| formula | symmetry | case | functional | remark | result | lab value |
|---|---|---|---|---|---|---|
| VAuO3 | R-3 | - | r2SCAN | - | onset of strong absorption (10 per μm) 1.483 eV; reflectance at 589 nm 38.66 %; refractive index at 589 nm 3.639; extinction coefficient at 589 nm 1.486; refractive index at 193 nm 1.830; extinction coefficient at 193 nm 1.079 | - |
| Hg3Cd2S3Se2 | R-3m | - | PBEsol | - | energy of formation -0.2 eV per atom | - |
| Ga3BN2P2 | P3m1 | 3 GPa | r2SCAN | - | change in volume -2.383 % | - |
| C6H5N3OTe | P21 | at 6 GPa | revPBE0 | - | calculated band gap 2.9 eV | - |
| PbTiScN | P-3m1 | - | PET-MAD-S 1.6 (machine-learned potential) | - | lowest optical phonon at the zone centre (negative if imaginary) 42.34 cm⁻¹ | - |
| MnFeCo2Ni4 | Pmm2 | - | SevenNet-0 (machine-learned potential) | without LO-TO splitting | top optical phonon 271 cm⁻¹ | - |
| Ga3SbAs4 | P3m1 | - | PBEsol | - | density of states within about 0.2 eV of the Fermi level 0.337 states/eV per atom | - |
| Pt2F5 | C2/c | - | PBEsol | - | calculated band gap 0.0 eV | - |
| WTiSi4 | P4/nmm | - | HSE06 | - | density of states within about 0.4 eV of the Fermi level 0.263 states/eV per atom | - |
| Sn4CdS4Te | I4/m | - | SG4 | - | volume 24 Å³ per atom | - |
| CrCsSO6 | P312 | - | HSE06 | - | calculated band gap 1.9 eV | - |
| 4H-GeC | - | -4.5% strain applied along the [0001] axis | r2SCAN | - | static permittivity 10 | - |
| In2Si2O7 | C2/m | under biaxial strain of -4.5% in the (010) plane, other dimensions fixed | PBEsol | doubtful | hole mass (harmonic mean over directions) 1.970 m_e | - |
| CuAu2Sb | P4/mmm | - | r2SCAN | - | energy of formation 0.1 eV per atom | - |
| C7H5F2NO | P2_1 | - | rVV10 | - | lowest optical phonon at the zone centre (negative if imaginary) 49.72 cm⁻¹ | - |
| CdNi2Y | P6_3/mmc | - | PET-OMat-S (machine-learned potential) | without LO-TO splitting | top optical phonon 191 cm⁻¹ | - |
| Hg2CdMgSe4 | P-1 | biaxially strained by +1.2% in the (010) plane | LC-ωPBE | - | calculated smallest direct gap 6.652 eV | - |
| Y5PAs4 | Immm | biaxially strained by +1.6% in the (001) plane | PBEsol | - | volume 24 Å³ per atom | - |
| NiAs-type NbS | P63/mmc | -2.25% uniaxial strain along [11-20] | optB88-vdW | - | volume 16 Å³ per atom | unstrained NbS (P63/mmc): volume = 15.42 Å³/atom (diffraction) |
| CdRbCl2Br | P4/mmm | - | r2SCAN | - | volume 30 Å³ per atom | - |
| Lu2Sr2BaO6 | I4/mmm | - | r2SCAN | - | volume 17 Å³ per atom | - |
| K2NiF4-type Ca2GeO4 | - | +1% strain applied along the [110] axis | r2SCAN | - | volume 12 Å³ per atom | unstrained Ca2GeO4 (Pnma): volume = 14.46 Å³/atom (295 K, diffraction) |
| PbMn4Sc4Si3 | I4mm | (110)-layered antiferromagnetic order | PBEsol | - | volume 16 Å³ per atom | - |
| C15 Os2La | Fd-3m | - | PBEsol+SOC | - | density of states within about 0.2 eV of the Fermi level 1.130 states/eV per atom | - |
| LaNiSn2 | Cmcm | -0.8% biaxial strain in the (001) plane | r2SCAN | - | volume 23 Å³ per atom | - |
| Sn3ZrS7Te | P3m1 | - | LDA | - | density of states within about 0.4 eV of the Fermi level 0.173 states/eV per atom | - |
| cubic perovskite TaAgO3 | - | - | r2SCAN | - | volume 12 Å³ per atom | TaAgO3 (R3c): volume = 12.10 Å³/atom (diffraction) |
| VNbZrN3 | Imm2 | - | PBEsol | - | calculated band gap 0.0 eV | - |
| C8H8N18O8 | P-1 | biaxially strained by +2% in the (001) plane | SevenNet-0+D3(BJ) (machine-learned potential) | doubtful: it relaxed to a cell whose proportions differ from the given one's by over 8% | volume 11 Å³ per atom | unstrained C8H8N18O8 (P-1): volume = 10.31 Å³/atom (85 K, diffraction) |
| thiourea (CH4N2S) | Pnma | 8 GPa | HSE06+BSE | - | refractive index at 589 nm with excitons 2.250 | - |
| MgW5Se8 | F-43m | - | r2SCAN | - | energy of formation -0.1 eV per atom | - |
| TiNb2Pb3O9 | P-3m1 | - | PBEsol | without LO-TO splitting | top optical phonon 702 cm⁻¹ | - |